DFT results

Calculations on ZrZn₃ (Pm3̄m, #221) with r2SCAN meta-GGA yield a density of states N(E) averaged over approximately EF ± 0.2 eV of 0.618 states/eV per atom and a Fermi-surface average of vF of 4.617 10⁵ m/s. Calculations on Ca₆BiPbN₂ (Fm3̄m, #225) with DFT (PBEsol) yield a density of states N(E) averaged over approximately EF ± 0.2 eV of 0.461 states/eV per atom, an arithmetic mean of the Voigt and Reuss shear moduli of 43.49 GPa, a Young's modulus (Voigt–Reuss–Hill average) of 104.2 GPa, an elastic stiffness c11 of 110.8 GPa, an elastic stiffness c12 of 30.77 GPa and an elastic stiffness c44 of 45.99 GPa. With r²SCAN+rVV10, we obtain for ZrVTi₂Si₄ (Pmm2, #25) a density of states N(E) averaged over approximately EF ± 0.2 eV of 0.497 states/eV per atom. Calculations on Pt₂Ge₃ (P3̄m1, #164) with r2SCAN meta-GGA yield a density of states N(E) averaged over approximately EF ± 0.2 eV of 0.450 states/eV per atom. Calculations on PdPtTe2 (R3m) with r²SCAN+rVV10 yield a density of states N(E) averaged over approximately EF ± 0.2 eV of 0.463 states/eV per atom and a Fermi-surface average of vF of 8.011 10⁵ m/s. Calculations on a sheet of ordered NbSe₁.₅S₀.₅ with GFN1-xTB (tight binding) yield a density of states N(E) averaged over approximately EF ± 0.2 eV of 1.369 states/eV per atom and a mean 2D Young's modulus of 26.50 N/m. With AM05, we obtain for CaBAs (C2/m, #12) (biaxially strained by -2.4% in the (001) plane) a density of states N(E) averaged over approximately EF ± 0.2 eV of 0.686 states/eV per atom. With DFT (PBE), we obtain for NaInO2 (P4mm) (remark: doubtful) a density of states N(E) averaged over approximately EF ± 0.2 eV of 0.132 states/eV per atom. With DFT-LDA, we obtain for simple cubic Sb a density of states N(E) averaged over approximately EF ± 0.2 eV of 0.470 states/eV per atom and a Fermi-surface average of vF of 16.09 10⁵ m/s. With DFT (PBE), we obtain for Cs₂TlNiF₆ (Fm3̄m, #225) a density of states N(E) averaged over approximately EF ± 0.2 eV of 0.279 states/eV per atom, a near-EF spin polarization of 99.48 % and a max. atomic spin moment ms of 0.952 μB. Calculations on Li₂Br₃ (R3̄c, #167) with r2SCAN meta-GGA yield a density of states N(E) averaged over approximately EF ± 0.2 eV of 1.009 states/eV per atom. Calculations on Fe₂CoNi (P4/mmm, #123) (biaxially strained by -1% in the (100) plane) with DFT (PBEsol) yield a density of states N(E) averaged over approximately EF ± 0.2 eV of 1.156 states/eV per atom, a Fermi-surface average of vF of 2.416 10⁵ m/s, a near-EF spin polarization of -75.22 %, a max. atomic spin moment ms of 2.659 μB, a strain energy of -0.190 meV atom⁻¹ and a half-trace of the in-plane stress tensor (compression negative) of 0.107 GPa. With DFT-LDA, we obtain for TaTi3Si4 (Pmmm) (+0.8% uniaxial strain along [100]) a density of states N(E) averaged over approximately EF ± 0.2 eV of 0.574 states/eV per atom, a strain energy of 0.485 meV atom⁻¹ and a uniaxial stress σ (positive in tension) of 1.242 GPa. With rev-vdW-DF2, we obtain for MnPtP (P6̄2m, #189) a density of states N(E) averaged over approximately EF ± 0.2 eV of 0.692 states/eV per atom, a near-EF spin polarization of -10.20 % and a max. atomic spin moment ms of 3.117 μB. Calculations on PdPb2 (I4/mcm) (+1% biaxial strain in the (001) plane) with r²SCAN+rVV10 yield a density of states N(E) averaged over approximately EF ± 0.2 eV of 0.470 states/eV per atom, a strain energy of 1.817 meV atom⁻¹ and a half-trace of the in-plane stress tensor (compression negative) of 1.213 GPa. With DFT (PBEsol), we obtain for TaNb₂P₃ (Amm2, #38) a density of states N(E) averaged over approximately EF ± 0.2 eV of 0.220 states/eV per atom. With DFT (PBEsol), we obtain for HfMoSi (P3m1) a density of states N(E) averaged over approximately EF ± 0.2 eV of 0.528 states/eV per atom, a Fermi-surface average of vF of 4.105 10⁵ m/s, a direction-averaged ωp of 4.216 eV, an ab-plane unscreened plasma frequency of 4.509 eV, a free-carrier plasma energy in the c direction of 3.558 eV and a ρ0λ averaged over transport directions of 13.62 10⁻¹⁶ Ω m². With r2SCAN meta-GGA, we obtain for ordered Ta₀.₂₅Nb₀.₇₅N (R3̄m, #166) (under an applied pressure of 5 GPa) a density of states N(E) averaged over approximately EF ± 0.2 eV of 0.431 states/eV per atom. With optB86b-vdW, we obtain for LiLaCdAs₂ (Pmmm, #47) (under an applied pressure of 5 GPa) (remark: doubtful) a density of states N(E) averaged over approximately EF ± 0.2 eV of 0.316 states/eV per atom. Calculations on Co₃PdSi₄ (R3, #146) (+1.5% [0001] uniaxial strain) with r2SCAN meta-GGA yield a density of states N(E) averaged over approximately EF ± 0.2 eV of 0.417 states/eV per atom, a strain energy of 2.086 meV atom⁻¹ and a uniaxial stress σ (positive in tension) of 3.810 GPa. Calculations on PtRhNiAl₃ (P3m1, #156) with LAK yield a density of states N(E) averaged over approximately EF ± 0.2 eV of 0.515 states/eV per atom. With WC, we obtain for Ge₂SbGaTe₅ (P3m1, #156) ((0001) biaxial strain, ε∥ = +1.5%, ε⊥ = 0) a density of states N(E) averaged over approximately EF ± 0.2 eV of 0.265 states/eV per atom. With DFT (PBEsol), we obtain for HfW (Pm3̄m, #221) a density of states N(E) averaged over approximately EF ± 0.2 eV of 1.523 states/eV per atom and a Fermi-surface average of vF of 5.152 10⁵ m/s. Calculations on CoZnOTe (R3m, #160) ((0001) biaxial strain, ε∥ = +1%, ε⊥ = 0) with optB86b-vdW yield a density of states N(E) averaged over approximately EF ± 0.2 eV of 0.522 states/eV per atom and a Fermi-surface average of vF of 2.313 10⁵ m/s. Calculations on BiNbSe4 (Cmmm) with PW91 (remark: doubtful) yield a density of states N(E) averaged over approximately EF ± 0.2 eV of 0.274 states/eV per atom. Experimentally, FeB (Pnma) has an ordered moment of 1.1 μB (for Fe, 4 K, magnetisation). Calculations on FeB (Cmcm, #63) with DFT (PBE) yield a density of states N(E) averaged over approximately EF ± 0.2 eV of 0.774 states/eV per atom, a Fermi-surface average of vF of 2.814 10⁵ m/s, a near-EF spin polarization of -44.25 %, a max. atomic spin moment ms of 1.447 μB and a total-energy difference E − E_Pnma of -2.52 meV atom⁻¹. With DFT (PBEsol), we obtain for AuNiPdSb (P3m1) (remark: doubtful) a density of states N(E) averaged over approximately EF ± 0.2 eV of 0.663 states/eV per atom and a Fermi-surface average of vF of 3.796 10⁵ m/s. Calculations on ErS (Fm3̄m, #225) (+1.2% [001] uniaxial strain) with DFT (PBE) (remark: not the ground state) yield a density of states N(E) averaged over approximately EF ± 0.2 eV of 3.631 states/eV per atom, a Fermi-surface average of vF of 0.602 10⁵ m/s, a near-EF spin polarization of -94.28 %, a max. atomic spin moment ms of 2.299 μB, a strain energy of 1.589 meV atom⁻¹ and a uniaxial stress σ (positive in tension) of 2.013 GPa. Calculations on RuNi₃ (Pmmn, #59) (+3.38% shear, axes [001] and [100]) with TPSS yield a density of states N(E) averaged over approximately EF ± 0.2 eV of 1.737 states/eV per atom. Calculations on ordered Hf₀.₂₅Ti₀.₇₅Si (Pm, #6) ((001) biaxial strain, ε∥ = +2%, ε⊥ = 0) with rSCAN yield a density of states N(E) averaged over approximately EF ± 0.2 eV of 0.283 states/eV per atom. With WC, we obtain for bcc Na a density of states N(E) averaged over approximately EF ± 0.2 eV of 0.461 states/eV per atom and a Fermi-surface average of vF of 10.66 10⁵ m/s. With DFT (PBE), we obtain for TiTaTe₄ (P3̄m1, #164) a density of states N(E) averaged over approximately EF ± 0.2 eV of 0.593 states/eV per atom.